Computed values

PBEsol run on cubic Li2Sr (Fd-3m, #227), La incorporated on the Sr sublattice, 1 in 16 finished: a-axis lattice constant = 9.045 angstrom, mean dopant-site bond length (CN = 16) = 3.717 angstrom, atomic volume change ΔΩ/Ω_0 = -1.801 %
PBE run on rhombohedral PbSnCl4 (R-3m, #166) finished: a-axis lattice constant = 4.958 angstrom, lattice constant c = 24.28 angstrom, ρ_calc = 4.508 g/cm^3, mean nearest-neighbor separation = 3.020 angstrom, mean separation ⟨d⟩ between tin and its 8 closest neighbors = 3.022 angstrom
PBEsol run on monoclinic Zr2TiNiSi4 (Pm, #6) finished: a-axis lattice constant = 5.058 angstrom, cell parameter along the b axis = 3.671 angstrom, lattice constant c = 6.827 angstrom, ∠(a, c) of the conventional cell = 100.3 deg
PBE run on tetragonal NbNiSi (P42/mmc, #131) finished: a-axis lattice constant = 3.939 angstrom, lattice constant c = 6.062 angstrom, ρ_calc = 6.346 g/cm^3, mean nearest-neighbor separation = 2.485 angstrom, shortest interatomic distance d_min = 2.485 angstrom
PBEsol run on ε-Cu3Sn (Pmmn, #59) finished: a-axis lattice constant = 4.259 angstrom, cell parameter along the b axis = 5.450 angstrom, lattice constant c = 4.775 angstrom, ρ_calc = 9.271 g/cm^3, mean nearest-neighbor separation = 2.598 angstrom, shortest interatomic distance d_min = 2.566 angstrom [expt.: a = 4.32, b = 5.49, c = 4.74 Å (diffraction, on the paper's own axes), density 8.9 g/cm³ (orthorhombic Cu3Ti type)]
PBE run on CsKF2 (P4/mmm), Ba substituting for Cs, 1 in 8 finished: a-axis lattice constant = 4.157 angstrom, lattice constant c = 5.847 angstrom, mean dopant-site bond length (CN = 6) = 2.649 angstrom, atomic volume change ΔΩ/Ω_0 = 1.513 %
r²SCAN run on AlB2-type NbB2 finished: a-axis lattice constant = 3.101 angstrom, lattice constant c = 3.325 angstrom, ρ_calc = 6.866 g/cm^3, mean nearest-neighbor separation = 2.008 angstrom, shortest interatomic distance d_min = 1.791 angstrom [expt.: a = 3.086, c = 3.318 Å (AlB2 type), density 6.98 g/cm³ (hexagonal)]
r²SCAN run on monoclinic CsAg3S2 (C2/m, #12) finished: a-axis lattice constant = 16.15 angstrom, cell parameter along the b axis = 4.325 angstrom, lattice constant c = 9.121 angstrom [expt.: a = 16.175, b = 4.325, c = 8.98 Å (Guinier powder X-ray diffraction, on the paper's own axes)]